Calculated properties

Compound, Space group, Case, measured, Functional, Remark, Result
MgCdSe2, R3m, "+1% biaxial strain in the (10-10) plane, other dimensions held", -, GGA-PBE, without LO-TO splitting, highest-frequency Γ mode without LO–TO splitting 260 1/cm
ScFe6Ga6, Immm, -, -, GGA-PBE, -, formation energy from the elements -0.3 eV per atom
Ti5Nb2N7, "C2/m, no. 12", -, -, LDA, -, density of electronic states g(E) within roughly 0.4 eV on either side of the Fermi level 0.429 states/eV per atom
TiCrN2, "P-3m1, no. 164", -, -, GGA-PBE, -, magnetic moment per atom 0.6 μB/atom
chromium disulfide (CrS2), "Fd-3m, no. 227", started as R-3m, -, HSE, -, calculated band-gap energy 0.0 eV
ordered Ta0.5Nb0.5Sb, "Imm2, no. 44", -, -, PET-MAD-S 1.6+D3(BJ) (machine-learned potential), without LO-TO splitting, highest-frequency Γ mode without LO–TO splitting 245 1/cm
MgHf2O5, Cmcm, on the lattice of MgTi2O5, -, LAK, -, calculated band-gap energy 5.9 eV
titanium monosulphide (TiS), "F-43m, no. 216", -, -, GGA-PBE, -, density of electronic states g(E) within roughly 0.2 eV on either side of the Fermi level 1.359 states/eV per atom; mean carrier speed at the Fermi energy 2.548 10⁵ m/s; degree of spin polarisation around EF 48.32 %; largest atomic spin magnetic moment 0.619 Bohr magnetons; ΔE relative to R-3m 388.0 meV atom⁻¹
Hg5S4Se, Cm, -, -, WC, -, formation energy from the elements -0.3 eV per atom
tungsten(IV) sulfide (WS2), "P6_3/mmc, no. 194", +1.2% biaxial strain in the (0001) plane, -, GFN1-xTB (tight binding), -, E(ε) − E(0) 3.558 meV atom⁻¹; half-trace of the in-plane stress tensor (compression negative) 2.729 GPa
TaSi4C5, "P3m1, no. 156", -, -, PET-OMat-S (machine-learned potential), -, lowest zone-centre optic mode frequency (negative when imaginary) 80.53 1/cm
HfZr2O6, "P-3m1, no. 164", -, -, optB86b-vdW, -, conduction-band effective mass 0.91 m_e
Co2PtNi, "Cmmm, no. 65", -2.25% uniaxial strain along [001], -, EAM (force field), -, volume per atom 12 A^3/atom
WMoS2Se2, -, freestanding sheet, -, Stillinger-Weber (force field), -, lowest zone-centre optic mode frequency (negative when imaginary) 126.9 1/cm
GdRu2Ge2, "I4/mmm, no. 139", -, "saturation moment per atom = 1.4 μB (in a saturating field, 2 K, vibrating-sample magnetometry)", r²SCAN, -, magnetic moment per atom 1.4 μB/atom
BaCaTi2O6, "P4/mmm, no. 123", -, -, r2SCAN+SOC, -, volume per atom 12 A^3/atom